Computed values

## Ru2PdNiSiGe3 in P1, P1 order with 50% unlike pairs
PET-OMat-S (machine-learned potential) results
volume: 14.7 Å³ per atom

## Ag2 In1 Sb1 Se4 in Cmme, no. 67
GGA-PBEsol results
volume: 22.3 Å³ per atom

## BaSr3Zr4O12 in P-42m, +1% biaxial strain in the (001) plane
r²SCAN results
volume: 14.4 Å³ per atom

## C3 Lu1 N6 Y1 in Cm, no. 8
PET-OMAD-S (machine-learned potential) results
volume: 12.1 Å³ per atom

## Ag1 Cu1 N4 P2 in I-4, no. 82
GGA-PBEsol results
volume: 10.2 Å³ per atom

## GaAlS2 in P-6m2
PET-OMAD-S+D3(BJ) (machine-learned potential) results
volume: 20.3 Å³ per atom

## Cr-Rh-Au compound CrRh6Au in P4/mmm, no. 123
SevenNet-l3i5 (machine-learned potential) results
volume: 14.5 Å³ per atom

## Sn5STe4 in Imm2, +1.5% biaxial strain in the (100) plane
r²SCAN results
volume: 32.4 Å³ per atom

## La2Pt4InSi3 (lanthanum platinum indium silicide) in P-4m2, no. 115
r²SCAN results
volume: 19.3 Å³ per atom

## Cr-Fe-Al compound CrFe5Al2 in I4/mmm, no. 139
GGA-PBEsol results
volume: 11.0 Å³ per atom

## Ti2RhNiAg2Al2 in F222
PET-OMat-S (machine-learned potential) results
volume: 15.5 Å³ per atom

## Pt2Ni3B2 (platinum nickel boride) in C2/m, no. 12, at a pressure of 3 GPa
GGA-PBEsol results
volume: 10.2 Å³ per atom

## TbPtAs (terbium platinum arsenide) in F-43m, no. 216
GGA-PBEsol results
volume: 21.3 Å³ per atom

## Sc-Rh-Pt-Sn compound ScRhPtSn in I-4m2, no. 119, under biaxial strain of +3% in the (110) plane
r²SCAN results
volume: 17.7 Å³ per atom

## Lu2FeO4 (lutetium iron oxide) in I4/mmm, no. 139
r²SCAN results
remark: doubtful
volume: 11.7 Å³ per atom

## CaIrGaSn in Cmc21, at 2 GPa
HISS results
volume: 20.0 Å³ per atom

## ZnSnAs2 (zinc tin arsenide) in Pmm2, no. 25
GGA-PBEsol results
volume: 25.1 Å³ per atom
experiment: ZnSnAs2 (I-42d): volume = 25.04 Å³/atom (diffraction)

## NaRhBr6 in R-3
SevenNet-l3i5 (machine-learned potential) results
volume: 30.7 Å³ per atom

## Sn2SBr2 in R-3m
r2SCAN+rVV10 results
volume: 29.7 Å³ per atom

## EuCu4P3 (europium copper phosphide) in P4/mmm, no. 123
GGA-PBEsol results
volume: 14.4 Å³ per atom
experiment: volume = 15.31 Å³/atom (293 K, diffraction)

## CrGaF6 (chromium gallium fluoride) in R-3, no. 148
r²SCAN results
volume: 11.6 Å³ per atom

## Rb2AgLuF6 in Fm-3m
r²SCAN results
volume: 18.4 Å³ per atom

## HfTiMo2O10 (hafnium titanium molybdenum oxide) in P-1, no. 2, +1.6% [001] uniaxial strain
HSE results
volume: 16.1 Å³ per atom

## Co-Pt-Al compound Co2PtAl4 in Imm2, no. 44
r²SCAN results
volume: 13.2 Å³ per atom

## Be1 Li2 Si1 Te4 in P1, no. 1, under biaxial strain of +4.5% in the (001) plane
GGA-PBEsol results
volume: 29.8 Å³ per atom

## ordered AlP0.2Sb0.8 in I-4, no. 82, at a pressure of 1.5 GPa
GGA-PBEsol results
volume: 26.6 Å³ per atom

## Nb2VCr2N5 in R3m
MACE-MPA-0 (machine-learned potential) results
volume: 9.4 Å³ per atom

## Zr-Rh-Ga compound ZrRhGa in P-6m2, no. 187
HISS results
volume: 16.7 Å³ per atom

## Hf4TeS in P-6m2, P-6m2 order with 50% unlike pairs
r²SCAN results
volume: 21.5 Å³ per atom

## C9H10P2 in P2_1, no. 4
rVV10 results
volume: 10.9 Å³ per atom

## C6H3Cl2NO2 in P2_1/m, no. 11, at a pressure of 6 GPa
rVV10 results
volume: 10.1 Å³ per atom
experiment: C6H3Cl2NO2 (P21/m) at ambient pressure: volume = 13.26 Å³/atom (293 K, diffraction)

## Ag2 Al2 S2 Se1 Te1 in P1, no. 1, P1-type order, 58% pairs of dissimilar atoms
HSE results
volume: 24.5 Å³ per atom